Q: What does r2SCAN give for Sr2TaO4 [I4/mmm, #139]?
A: The lattice constant a is 4.024 Å, the lattice constant c is 12.65 Å, the density is 6.811 g/cm³ and the mean distance to the nearest neighbour is 2.142 Å.

Task: estimate the HSE06+D3 result for C8H6Te2 [P21/c, #14] (pressure: 2 GPa).
Answer: lattice constant a 9.420 Å, lattice constant b 5.637 Å, lattice constant c 7.791 Å, density 3.068 g/cm³, mean distance to the nearest neighbour 1.238 Å and shortest distance from H to its first shell of neighbours 1.078 Å

Task: estimate the r2SCAN result for Rh3AgCu2Al2 [Pmmm, #47] (+0.8% uniaxial strain parallel to [010]).
Answer: lattice constant a 4.153 Å, lattice constant b 4.288 Å, lattice constant c 6.027 Å, density 9.246 g/cm³, mean distance to the nearest neighbour 2.548 Å and shortest distance from Rh to its first shell of neighbours 2.517 Å

Q: What does r2SCAN give for La2InO2 [I4/mmm, #139]?
A: The lattice constant a is 4.044 Å, the lattice constant c is 14.99 Å, the density is 5.754 g/cm³, the mean distance to the nearest neighbour is 2.654 Å, the shortest distance from In to its first shell of neighbours is 3.811 Å and the longest distance from In to its first shell of neighbours is 4.258 Å.

Q: What does r2SCAN give for Cr8Ir [I4/mmm] (+1.5% uniaxial strain along [001])?
A: The lattice constant a is 8.558 Å, the lattice constant c is 2.885 Å, the density is 9.561 g/cm³, the mean distance to the nearest neighbour is 2.403 Å, the shortest distance from Ir to its first shell of neighbours is 2.568 Å and the longest distance from Ir to its first shell of neighbours is 2.885 Å.

Task: estimate the r2SCAN result for Y2Pd3ZnSi4 [P-4m2, #115] (under biaxial strain of -1% in the (001) plane).
Answer: lattice constant a 4.047 Å, lattice constant c 10.38 Å, density 6.589 g/cm³, mean distance to the nearest neighbour 2.555 Å, shortest distance from Y to its first shell of neighbours 3.068 Å and longest distance from Y to its first shell of neighbours 3.311 Å

Q: What does r2SCAN give for In2B2PAs3 [Cm, #8] (under biaxial strain of +0.75% in the (010) plane)?
A: The lattice constant a is 13.83 Å, the lattice constant b is 3.739 Å, the lattice constant c is 6.805 Å, the density is 5.288 g/cm³, the mean distance to the nearest neighbour is 2.222 Å and the shortest distance from In to its first shell of neighbours is 2.514 Å.

As measured, C6H11I3N2O (P21/c) has a = 7.165, b = 15.559, c = 11.32 Å (single crystal, 150 K, single-crystal X-ray diffraction, on the paper's own axes).
Task: estimate the PBEsol result for C6H11I3N2O [P21/c].
Answer: lattice constant a 7.379 Å, lattice constant b 15.22 Å, lattice constant c 11.62 Å, density 2.601 g/cm³, mean distance to the nearest neighbour 1.343 Å and β of the conventional cell 96.43 °

Task: estimate the r2SCAN result for Be2HgZn2Se5 [R3m, #160].
Answer: lattice constant a 3.919 Å, lattice constant c 48.99 Å, density 5.689 g/cm³, mean distance to the nearest neighbour 2.353 Å, shortest distance from Hg to its first shell of neighbours 2.599 Å and longest distance from Hg to its first shell of neighbours 2.617 Å

When MnSe (P-3m1) is measured, a = 4.3 Å (film, 1 layer, low-temperature STM). When unstrained MnSe (Fm-3m) is measured, the density is 5.45 g/cm³.
Q: What does r2SCAN+rVV10 give for MnSe [P-3m1] (+1% biaxial strain in the (0001) plane)?
A: The lattice constant a is 4.258 Å, the lattice constant c is 6.267 Å, the density is 4.521 g/cm³, the mean distance to the nearest neighbour is 2.543 Å, the shortest distance from Mn to its first shell of neighbours is 2.543 Å and the longest distance from Mn to its first shell of neighbours is 3.086 Å.

Task: estimate the r2SCAN result for Pt2Cu3Ga2 [R3m, #160] (-1.5% uniaxial strain parallel to [0001]).
Answer: lattice constant a 2.800 Å, lattice constant c 42.64 Å, density 12.39 g/cm³, mean distance to the nearest neighbour 2.575 Å, shortest distance from Ga to its first shell of neighbours 2.539 Å and longest distance from Ga to its first shell of neighbours 2.800 Å

Task: estimate the r2SCAN+D3(BJ) result for SeOCl2 [P21/m, #11] (pressure: 2 GPa).
Answer: lattice constant a 3.991 Å, lattice constant b 10.15 Å, lattice constant c 4.263 Å, density 3.195 g/cm³, mean distance to the nearest neighbour 1.929 Å and shortest distance from Se to its first shell of neighbours 1.609 Å

Task: estimate the rev-vdW-DF2 result for AsFCl2 [Cm].
Answer: lattice constant a 6.039 Å, lattice constant b 10.74 Å, lattice constant c 4.243 Å, density 2.682 g/cm³, mean distance to the nearest neighbour 2.029 Å and β of the conventional cell 132.1 °

As measured, C9Fe3O9Te2 (P-1) has a = 6.947 Å (crystal structure determination, on the paper's own axes).
Q: What does r2SCAN+rVV10 give for C9Fe3O9Te2 [P-1, #2] (pressure: 1 GPa)?
A: The lattice constant a is 6.638 Å, the lattice constant b is 9.018 Å, the lattice constant c is 12.66 Å, the density is 3.204 g/cm³, the mean distance to the nearest neighbour is 1.343 Å and the shortest distance from Fe to its first shell of neighbours is 1.729 Å.

Q: What does r2SCAN+rVV10 give for CoI3 [C2/m, #12]?
A: The lattice constant a is 6.653 Å, the lattice constant b is 11.51 Å, the lattice constant c is 6.810 Å, the density is 5.870 g/cm³, the mean distance to the nearest neighbour is 2.591 Å and the β of the conventional cell is 107.5 °.

In the lab, MoP2 (Cmc21) shows a = 3.13, b = 11.12 Å (single crystal, single-crystal X-ray diffraction, on the paper's own axes).
Q: What does r2SCAN give for MoP2 [Cmc21, #36] (under biaxial strain of +0.8% in the (001) plane)?
A: The lattice constant a is 3.188 Å, the lattice constant b is 11.29 Å, the lattice constant c is 4.975 Å, the density is 5.860 g/cm³, the mean distance to the nearest neighbour is 2.274 Å and the shortest distance from Mo to its first shell of neighbours is 2.494 Å.

Q: What does r2SCAN give for TiV2NiSi2 [R-3m, #166] (under biaxial strain of -1.5% in the (0001) plane)?
A: The lattice constant a is 3.669 Å, the lattice constant c is 23.59 Å, the density is 4.792 g/cm³, the mean distance to the nearest neighbour is 2.416 Å, the shortest distance from Ti to its first shell of neighbours is 2.617 Å and the longest distance from Ti to its first shell of neighbours is 2.888 Å.

Q: What does PBEsol give for Mn6FeCo5 [Immm, #71]?
A: The lattice constant a is 3.963 Å, the lattice constant b is 5.602 Å, the lattice constant c is 11.89 Å, the density is 8.553 g/cm³ and the mean distance to the nearest neighbour is 2.422 Å.

Task: estimate the HSE06 result for ScCuS2 [R-3m, #166].
Answer: lattice constant a 3.804 Å, lattice constant c 21.03 Å, density 3.263 g/cm³ and mean distance to the nearest neighbour 2.253 Å

Task: estimate the HSE06 result for SnSi4O9 [C2, #5] (pressure: 1.5 GPa).
Answer: lattice constant a 7.047 Å, lattice constant b 11.05 Å, lattice constant c 4.343 Å, density 4.034 g/cm³, mean distance to the nearest neighbour 1.672 Å and shortest distance from O to its first shell of neighbours 1.599 Å

Experiment gives Ag2SnSe3 (cubic) a density of 7.05 g/cm³ (synthesized at 6.5 GPa and 1000 C, X-ray density).
Task: estimate the r2SCAN result for Ag2SnSe3 [Cmc21, #36] (under biaxial strain of -3% in the (001) plane).
Answer: lattice constant a 12.41 Å, lattice constant b 7.221 Å, lattice constant c 7.243 Å, density 5.848 g/cm³, mean distance to the nearest neighbour 2.544 Å and shortest distance from Ag to its first shell of neighbours 2.585 Å

Q: What does HSE06 give for LiGeBiTe3 [P3m1]?
A: The lattice constant a is 4.304 Å, the lattice constant c is 10.73 Å, the density is 6.476 g/cm³ and the mean distance to the nearest neighbour is 2.979 Å.

Task: estimate the PBEsol result for MgCd5Se2Te4 [P3m1, #156].
Answer: lattice constant a 4.476 Å, lattice constant c 21.96 Å, density 5.468 g/cm³ and mean distance to the nearest neighbour 2.720 Å

Q: What does r2SCAN give for Ca2LaPt2PdGa3 [Amm2] (at 6 GPa) (remark: doubtful: the k-mesh, or the interpolation on it, may be too coarse)?
A: The lattice constant a is 4.064 Å, the lattice constant b is 12.19 Å and the lattice constant c is 6.999 Å.